Calculated properties

FeRhTaZn (F-43m) | PBEsol (remark: without LO-TO splitting) | highest-frequency Γ mode without LO–TO splitting 243 cm⁻¹
C5Hf2Nb2V (R3m) | r2SCAN | N(E) within ~0.4 eV of E_F 0.327 states/eV per atom
CaPdNiP2 (I-4m2) | PBEsol | heat of formation -0.89 eV/atom
RhCo (P4/mmm), (110) surface, 9.2 Å film | HISS (remark: doubtful: the run may have ended in a false, metastable or unconverged electronic or spin state) | E_vac − E_F 4.09 eV
AlGeMn4 (Pmc2_1), point defect Ga_Al, substituted fraction x = 1/4 | r2SCAN (remark: doubtful: the result may have an error that comes from the set-up or the analysis) | average distance from the impurity site to the 12 nearest atoms 2.727 angstrom
Se10Sn2TaTi2 (C2/m), ultrathin sheet, 2L | r2SCAN+D3(BJ) (remark: doubtful: the cells may differ in a second way, such as a distortion that only some of them made, so their differences needn't come from the stated change) | N(E) within ~0.2 eV of E_F 0.302 states/eV per atom
CoGe (Pnma), (100) surface, 13.4 Å film | BEEF-vdW | total magnetic moment per atom 0.38 Bohr magnetons per atom
1T-HfS2 (P-3m1), Ir substituting for Hf, 1 in 9 | HSE06 | calculated largest spacing between adjacent energy levels near the Fermi level 1.753 eV | calculated energy of the lowest unoccupied state relative to the highest occupied state 0.000 eV | total spin moment per cell 1 Bohr magnetons | largest single-site spin moment (m_max) 0.341 Bohr magnetons; vs expt.: undoped HfS2 (1T octahedral layered, P-3m1): band gap = 1.96 eV
N8Nb5Ta3 (P-6m2), point defect C_N (site 1 of 4), 12.5% C-doped | AM05 | N(E) within ~0.4 eV of E_F 0.246 states/eV per atom
Cr4TaTi (F-43m) | HSEsol | N(E) within ~0.4 eV of E_F 0.401 states/eV per atom
Mg2FeRh4Ge (P4/mmm) | v2-sregTM | N(E) within ~0.4 eV of E_F 0.300 states/eV per atom | spin polarization P close to the Fermi level -1.75 % | largest single-site spin moment (m_max) 3.296 Bohr magnetons
SnZr2, film, in (100) orientation,, thickness ~8 Å, Ge replacing the outermost Sn atoms | WC | E_vac − E_F 3.25 eV
GaInNb6 (Pm-3) | MS-B86bl | heat of formation -0.12 eV/atom
OPScSr (Pmc2_1), point defect N_O, substituted fraction x = 1/8 | r2SCAN+D3(BJ) | substitution energy 4.88 eV
Ga2NP (P1) | HSE06 | calculated band gap 1.15 eV
MoN6Nb2Zr3 (P-6m2) | HSE06 | elastic stiffness coefficient c33 586.8 GPa | elastic stiffness coefficient c44 148.9 GPa | ν_H 0.265